Calculated properties

Within r²SCAN, monoclinic ordered YSc$_{1.5}$Al$_{0.5}$N$_{3}$ (010) (space group C2/m, no. 12) (9.7 Å thick film) is found to have an electron affinity of 1.78 eV.

Within PBEsol, orthorhombic ordered Ba$_{0.5}$Sr$_{0.5}$HfO$_{3}$ (space group Amm2, no. 38) (remark: doubtful) is found to have a formation enthalpy of -3.41 eV/atom.

Within PBE, the (100) surface of VNbO4 (space group I-4m2) (5.8 Å film) (remark: doubtful: it includes the strain energy of another functional's geometry) is found to have a surface formation energy of 0.75 J m⁻².

Within PBE0, a neutral chromium-site vacancy (V$_\text{Cr}$) (site 2 of 3) in rhombohedral Cr$_{2}$S$_{3}$ (space group R$\bar{3}$, no. 148) (30-atom supercell) (remark: doubtful: the moment doesn't fit the electron count, so bands are partly filled on this k-mesh) is found to have a computed maximum gap around the Fermi energy of 0.700 eV, a computed electronic gap between occupied and empty levels of 0.000 eV, a total magnetic moment per cell of 0.502 μ_B and a highest spin magnetic moment among all atomic sites of 2.893 μ_B. Measurements on undoped Cr2S3 (R-3) find a band gap of 0.98 eV (powder, UV-Vis absorption).

Within PBEsol, orthorhombic PdPtGe$_{2}$ (100) (space group Pmn2$_{1}$, no. 31) (5.5 Å thick film) is found to have a mean nearest-neighbor separation of 2.459 angstrom, a geometric slab thickness excluding atomic radii of 3.585 angstrom and a min. internuclear distance of 2.444 angstrom.

Within PBEsol, cubic ordered CdSe$_{0.25}$S$_{0.75}$ (space group P$\bar{4}$3m, no. 215) is found to have a largest normal-mode wavenumber at the simulation cell's Brillouin-zone center of 277.3 cm⁻¹ and a mixing energy relative to CdS and CdSe in the F$\bar{4}$3m structure of 4.499 meV atom⁻¹.

A substitutional tellurium impurity at the selenium site (Te$_\text{Se}$) in hexagonal TaMoS$_{2}$Se$_{2}$ (space group P$\bar{6}$m2, no. 187) (1 in every 8 substituted) was studied in LDA (remark: doubtful), where its density of states within about 0.4 eV of the Fermi energy equals 0.413 states/eV per atom.

A substitutional antimony impurity at the niobium site (Sb$_\text{Nb}$) (3-fold site) in trigonal Ta$_{2}$NbN$_{3}$ (space group P3, no. 143) (1 in every 6 substituted) was studied in r²SCAN, where its length of lattice vector a equals 5.247 angstrom, its c-axis lattice parameter equals 5.797 angstrom, its ⟨d⟩ from the doped site to its 3 NNs equals 2.201 angstrom and its per-atom volume change ΔV/V$_{0}$ equals 1.097 %.

monoclinic ordered In$_{0.5}$Al$_{0.5}$As (space group Cm, no. 8) was studied in PBEsol, where its direction-averaged hole mass m$_{h}$ (harmonic mean) equals 0.130 m_e.

Within PBEsol, NiAl5 (space group P2/m) is found to have a softest optical mode frequency at q = 0 (negative if unstable) of 97.68 cm⁻¹.

Within r2SCAN+D3(BJ), monoclinic ordered In$_{0.5}$Ga$_{0.5}$P$_{0.5}$Sb$_{0.25}$As$_{0.25}$ (space group Pm, no. 6) (remark: doubtful: it includes the strain energy of another functional's geometry) is found to have a mixing energy relative to InGaPSb and InGaPAs in the Pmc21 structure of 12.25 meV atom⁻¹.

orthorhombic V$_{3}$AsP$_{2}$ (space group Cmcm, no. 63) was studied in LAK (remark: doubtful: it includes the strain energy of another functional's geometry), where its formation enthalpy equals -0.64 eV/atom.

Within PET-OMat-S (machine-learned potential), a substitutional cesium impurity at the barium site (Cs$_\text{Ba}$) in trigonal BaMg$_{2}$Bi$_{2}$ (space group P$\bar{3}$m1, no. 164) (1 in every 6 substituted) is found to have a substitution energy E$_{sub}$ of 1.59 eV.

Within BLYP, trigonal Cu$_{6}$In$_{3}$Al$_{2}$GaO$_{12}$ (space group P$\bar{3}$1m, no. 162) (remark: doubtful) is found to have a direction-averaged hole mass m$_{h}$ (harmonic mean) of 3.661 m_e.

tetragonal Ti$_{2}$SnN$_{3}$Br (110) (space group P4/mmm, no. 123) (8.6 Å thick film) was studied in PBE, where its workfunction equals 4.16 eV.

The (110) surface of In (space group Im-3m) (10.5 Å film) was studied in PBEsol, where its workfunction equals 3.85 eV. In the lab, In (I4/mmm) shows a work function of 4.1 eV (approximate).

A neutral N-on-C antisite in Nb2WCN2 (space group P3m1) (24-atom cell) was studied in PBEsol, where its density of states within about 0.4 eV of the Fermi energy equals 0.131 states/eV per atom.

Within PBEsol, tetragonal ordered In$_{0.5}$Al$_{0.5}$P (100) (space group P$\bar{4}$m2, no. 115) (6.0 Å thick film) is found to have an electron affinity of 4.99 eV.

Within LDA, neutral molybdenum on the tellurium site (Mo$_\text{Te}$) in trigonal ordered MoSSe$_{0.5}$Te$_{0.5}$ (space group P3m1, no. 156) (24-atom supercell) is found to have a computed electronic gap between occupied and empty levels of 0.000 eV.

A sheet of 1T-TiSe2 (space group P-3m1) (1 layer) was studied in LDA, where its workfunction equals 5.58 eV.

rhombohedral BiI$_{3}$ (space group R$\bar{3}$, no. 148) was studied in HSE06, where its computed band-gap energy equals 3.01 eV. Measurements on BiI3 (R-3) find a band gap of 1.78 eV (rhombohedral, indirect).

Within LDA, the (11-20) surface of wurtzite InAs (space group P63mc) (4.4 Å film) (remark: doubtful: it includes the strain energy of another functional's geometry) is found to have a surface formation energy of 0.51 J m⁻². Measurements on InAs (F-43m) find a surface energy of 0.43 J/m² (single crystal, (110) face, indentation).

Ni2MnFe (space group P4/mmm) was studied in MEAM (force field) (remark: doubtful: it relaxed to a cell whose proportions differ from the given one's by over 8%), where its shear modulus (VRH average) equals 66.50 GPa, its Young's modulus (Voigt–Reuss–Hill average) equals 176.4 GPa, its elastic tensor component C$_{11}$ equals 307.1 GPa, its elastic tensor component C$_{12}$ equals 80.38 GPa, its elastic tensor component C$_{13}$ equals 116.9 GPa and its elastic tensor component C$_{33}$ equals 283.8 GPa.

A substitutional tin impurity at the titanium site (Sn$_\text{Ti}$) in rhombohedral VTiCN (space group R3m, no. 160) (x_Sn = 25%) was studied in r²SCAN, where its length of lattice vector a equals 2.998 angstrom, its c-axis lattice parameter equals 14.92 angstrom, its ⟨d⟩ from the doped site to its 6 NNs equals 2.179 angstrom and its per-atom volume change ΔV/V$_{0}$ equals 4.264 %.